DFT results

Fr<sub>2</sub>HgF<sub>2</sub>Cl<sub>2</sub> (100) [I4/mmm], film thickness 9.9 Å; HSE; calculated lowest direct band-gap energy E<sub>dir</sub>: 4.262 eV
PbAt<sub>2</sub> [R-3m], freestanding sheet, 1-layer slab; r2SCAN+rVV10; calculated lowest direct band-gap energy E<sub>dir</sub>: 2.776 eV
HfSTe [P3m1], freestanding sheet, 3 ML; HSE06+D3(BJ); calculated lowest direct band-gap energy E<sub>dir</sub>: 1.157 eV
SnGeSb<sub>4</sub>Te<sub>8</sub> [C2/m], freestanding sheet, 1-layer slab; HSE06@PBE; calculated lowest direct band-gap energy E<sub>dir</sub>: 1.003 eV
In2AsSb [Pmc21], (110) surface, 11.6 Å film; HSE; calculated lowest direct band-gap energy E<sub>dir</sub>: 1.102 eV; vs observed: InAs0.50Sb0.50 (alloy, zinc blende, F-43m): band gap = 0.11 eV (film, 5 K, magneto-infrared transmission)
3R-WS2 [R3m], sheet, 3 layers; HSE06+D3(BJ); calculated lowest direct band-gap energy E<sub>dir</sub>: 2.217 eV; vs observed: bulk WS2 (3R, R3m): smallest direct gap = 2.06 eV (77 K, A exciton transition energy, exciton binding not added)
Ca<sub>2</sub>SiS<sub>4</sub> [Fddd]; HSE03; calculated lowest direct band-gap energy E<sub>dir</sub>: 3.661 eV
In<sub>5</sub>P<sub>2</sub>As<sub>3</sub> (100) [C2], film thickness 9.5 Å; HISS; calculated lowest direct band-gap energy E<sub>dir</sub>: 1.618 eV; vs observed: In5P2As3 (alloy, F-43m): band gap = 0.79 eV (film, 77 K, photoluminescence)
YbBr<sub>2</sub> (010) [Pbcn], film thickness 8.1 Å; HSE; calculated lowest direct band-gap energy E<sub>dir</sub>: 3.054 eV
InAl3As2Sb2 [R3m], (11-20) surface, 4.3 Å film; GGA-PBEsol; calculated lowest direct band-gap energy E<sub>dir</sub>: 1.647 eV
Pb3CdSnTe5 [Cm], (010) surface, 4.5 Å film; vdW-DF2; calculated lowest direct band-gap energy E<sub>dir</sub>: 1.190 eV
Hf<sub>2</sub>TiSiC<sub>4</sub> (11-20) [P3m1], film thickness 5.1 Å; GGA-PBEsol; calculated lowest direct band-gap energy E<sub>dir</sub>: 0.532 eV